Calculated properties

Compound	Symmetry	Case	Functional	Remark	Result	measured
ordered PtS0.25Se1.75	-	vanadium replacing Pt (site 1 of 3) in a sheet, 1 of 8 replaced	PBEsol	-	calculated largest gap near E_F 0.446 eV; calculated energy separation between the highest filled and lowest empty states 0.446 eV	-
cubic ordered Zn0.75Cd0.25Se	P-43m, No. 215	-	PBE0@PBE	-	calculated largest gap near E_F 2.518 eV; calculated energy separation between the highest filled and lowest empty states 2.518 eV	Zn0.75Cd0.25Se (alloy, F-43m): band gap = 2.46 eV (film, 15 K, photoluminescence)
w-AlN	-	neutral native N interstitial (N(i)), cell size N_atoms = 48	HSE06@PBE	-	calculated largest gap near E_F 2.146 eV; calculated energy separation between the highest filled and lowest empty states 2.066 eV; total spin moment per cell 1 Bohr magnetons; largest local spin magnetic moment μ_spin 0.204 Bohr magnetons	undoped AlN (adamantine, P63mc): band gap = 6.2 eV (300 K)
Pb2ZrTiO6	I4mm	-	HSE06	-	calculated largest gap near E_F 3.413 eV; calculated energy separation between the highest filled and lowest empty states 3.413 eV	-
AlInO3	R3c	neutral O interstitial, 40-atom cell	HSE06@PBE	-	calculated largest gap near E_F 3.662 eV; calculated energy separation between the highest filled and lowest empty states 3.662 eV	-
TiSiC2	R3m	Bi substituting for Ti, 1 in 7	LDA	-	calculated largest gap near E_F 1.250 eV; calculated energy separation between the highest filled and lowest empty states 0.000 eV	-
C	-	N substituting for C in a sheet, under +1.5% of biaxial strain in its plane, 12.5% N	PBE	doubtful	calculated largest gap near E_F 0.569 eV	-
rhombohedral ordered Ga0.2Al0.8Sb	R3m, No. 160	Si replacing Sb (Si(Sb)) (site 3 of 5), 1 of 20 replaced	r2SCAN	doubtful	calculated largest gap near E_F 0.974 eV	Ga0.2Al0.8Sb (alloy, F-43m): band gap = 1.49 eV (300 K, cast ingot, p-type 8.6e17 to 2.8e18 cm-3, optical)
antifluorite K2Se	-	neutral Se vacancy (V(Se)), cell size N_atoms = 24	HSE06@PBE	-	calculated largest gap near E_F 2.180 eV; calculated energy separation between the highest filled and lowest empty states 0.958 eV	-
defect chalcopyrite HgGa2Se4	-	Ti replacing Ga (Ti(Ga)) (site 1 of 2), x_Ti = 25%	PBE	-	calculated largest gap near E_F 1.023 eV; calculated energy separation between the highest filled and lowest empty states 0.000 eV	undoped HgGa2Se4 (I-4): band gap = 1.95 eV (single crystal, photoelectric measurements)
Hf2ZrS5Se	P3m1	-	PBE0	-	calculated largest gap near E_F 1.969 eV; calculated energy separation between the highest filled and lowest empty states 1.969 eV	-
K4ZnAs2	R-3m	Cd substituting for Zn, 1 in 4	PBE0	-	calculated largest gap near E_F 2.184 eV; calculated energy separation between the highest filled and lowest empty states 2.184 eV	-